optB88-vdW predicts that LiCl (space group P6_3mc) (remark: without LO-TO splitting) has a highest zone-center phonon of 376 cm⁻¹. In the lab, LiCl (Fm-3m) shows a highest zone-centre phonon of 201 cm⁻¹ (film, far-infrared transmission).
DFT (PBE) gives Sn3N4 (space group I-43d) (remark: doubtful: it includes the strain energy of another functional's geometry) an energy relative to the P63/m structure of -9.50 meV/atom.